{"formula": "Al4P2AsSb", "sg": "P-42m", "xc": "r2SCAN meta-GGA", "remark": "doubtful: it includes the strain energy of another functional's geometry", "formation energy [eV/atom]": -0.55}
{"formula": "TaSe2", "sg": "P63/mmc", "case": "+0.75% biaxial strain in the (0001) plane", "xc": "PBE+D3(BJ)", "lowest optical phonon at the zone centre (negative if imaginary) [cm⁻¹]": 18.54}
{"formula": "MgZn2O3", "sg": "P21/m", "lab value": "MgZn2O3 (alloy, P63mc): band gap 3.99 eV (film, optical transmission)", "xc": "HSEsol", "calculated band gap [eV]": 3.35}
{"formula": "In2Ga2AsSb3", "sg": "Cm", "xc": "DFT (PBEsol)", "lowest optical phonon at the zone centre (negative if imaginary) [cm⁻¹]": 35.95}
{"formula": "ScVAs2Br2", "sg": "Pm", "case": "+1% uniaxial strain along [010]", "xc": "DFT-LDA", "calculated smallest direct gap [eV]": 0.642}
{"formula": "fluorite-type BaBr2", "sg": "Fm-3m", "xc": "DFT (PBEsol)", "remark": "without LO-TO splitting", "highest zone-center phonon frequency [cm-1]": 105}
{"formula": "Mg3Se2S", "sg": "Imm2", "xc": "PET-OMAD-S (machine-learned potential)", "shear modulus (Hill average) [GPa]": 12.95, "Young's modulus (Hill average) [GPa]": 35.69, "Poisson's ratio (Hill average)": 0.378, "longitudinal speed of sound in a polycrystal [km/s]": 4.757, "transverse speed of sound in a polycrystal [km/s]": 2.104, "elastic Debye temperature [K]": 242.2}
{"formula": "SiGe7", "sg": "Pmm2", "case": "+0.5% biaxial strain in the (001) plane", "xc": "DFT (PBE)", "volume [Å³/atom]": 23.7}
{"formula": "Al2SeS", "sg": "P-6m2", "xc": "optB88-vdW", "calculated smallest direct gap [eV]": 2.449}
{"formula": "diamond-cubic Ge", "sg": "Fd-3m", "lab value": "volume 22.63 Å³/atom (diffraction)", "xc": "CHGNet 0.3.0 (machine-learned potential)", "volume [Å³/atom]": 23.9}
{"formula": "Au2AlSn", "sg": "P-6m2", "case": "-2.25% uniaxial strain along [0001]", "xc": "DFT (PBEsol)", "density of states within about 0.2 eV of the Fermi level [states/eV per atom]": 0.290, "mean Fermi velocity [10⁵ m/s]": 10.73}
{"formula": "WTi2ZrN4", "sg": "P2/m", "case": "on the lattice of CrTi2ZrN4", "xc": "DFT (PBEsol)", "density of states within about 0.2 eV of the Fermi level [states/eV per atom]": 0.397}
{"formula": "GaAlNSb", "sg": "P3m1", "xc": "PET-MAD-S 1.6 (machine-learned potential)", "remark": "doubtful: the cell is unstable against strain in DFT", "elastic constant C44 [GPa]": 4.44}
{"formula": "InGaPSb", "sg": "P3m1", "xc": "PET-MAD-S 1.6 (machine-learned potential)", "remark": "without LO-TO splitting", "highest zone-center phonon frequency [cm-1]": 325}
{"formula": "La2ScAlO6", "sg": "I4/m", "case": "at 4 GPa", "xc": "DFT (PBE)", "hole mass (harmonic mean over directions) [m_e]": 0.983}
{"formula": "Ta2InSnS4", "sg": "P-6m2", "case": "-1.5% uniaxial strain along [0001]", "xc": "DFT (PBEsol)", "volume [Å³/atom]": 20.1}
{"formula": "β-SnSe", "case": "+1% biaxial strain in the (010) plane", "xc": "rev-vdW-DF2", "longest distance from Se to its first shell of neighbours [Å]": 3.053, "strain normal to the (010) plane [%]": -0.228}
{"formula": "Tl3SbS3", "sg": "R3m", "case": "+2.25% uniaxial strain along [11-20], other dimensions held", "lab value": "unstrained Tl3SbS3 (R3m): band gap 1.48 eV (direct)", "xc": "HSE06@PBE", "calculated band gap [eV]": 1.80}
{"formula": "CaSnO3", "sg": "R3m", "xc": "MACE-MPA-0+D3(BJ) (machine-learned potential)", "energy relative to the Pm-3m structure [meV/atom]": -22.92}
{"formula": "Ga2B2N3P", "sg": "Amm2", "xc": "DFT (PBEsol)", "hole mass (harmonic mean over directions) [m_e]": 0.506}
{"formula": "B1 GeC", "xc": "PET-OMat-S (machine-learned potential)", "volume [Å³/atom]": 10.5}
{"formula": "Zn2GeHfO6", "sg": "R3", "case": "-0.8% biaxial strain in the (0001) plane", "xc": "DFT (PBEsol)", "volume [Å³/atom]": 10.6}
{"formula": "Heusler TiFe2Sn", "case": "-0.5% biaxial strain in the (001) plane", "xc": "r2SCAN meta-GGA", "calculated smallest direct gap [eV]": 0.398}
{"formula": "Ti3IrSi4", "sg": "Pm", "case": "-2.25% uniaxial strain along [100], other dimensions held", "xc": "r2SCAN meta-GGA", "calculated band gap [eV]": 0.00}
{"formula": "BaTiO3", "sg": "Amm2", "lab value": "BaTiO3 (P4mm): smallest direct gap 3.05 eV (298 K, optical absorption)", "xc": "PBE0", "calculated smallest direct gap [eV]": 4.701}
{"formula": "cubic perovskite YAlO3", "sg": "Pm-3m", "xc": "r2SCAN meta-GGA", "mean electron effective mass [m_e]": 0.47}
{"formula": "HfV2WN2", "sg": "P4mm", "xc": "PET-OMat-S (machine-learned potential)", "volume [Å³/atom]": 11.9}
{"formula": "delafossite CuInO2", "sg": "R-3m", "xc": "DFT (PBEsol)", "formation energy [eV/atom]": -1.15}
{"formula": "CsNi2P6O18", "sg": "C2/m", "xc": "PBE+U", "lattice constant a [Å]": 12.85, "lattice constant b [Å]": 12.91, "lattice constant c [Å]": 5.141, "β of the conventional cell [°]": 111.1}
{"formula": "Mo2SeTe3", "case": "isolated sheet, +0.5% uniaxial strain in its plane, at right angles to a shortest lattice vector", "xc": "RPBE", "remark": "doubtful", "electron affinity [eV]": 3.48}
{"formula": "3R-MoSSe", "sg": "R3m", "case": "+2% uniaxial strain along [11-20], other dimensions held", "xc": "PBE+D3(BJ)", "lowest optical phonon at the zone centre (negative if imaginary) [cm⁻¹]": 203.5}
{"formula": "AlMoPt2", "sg": "Pmm2", "xc": "DFT-LDA", "calculated band gap [eV]": 0.00}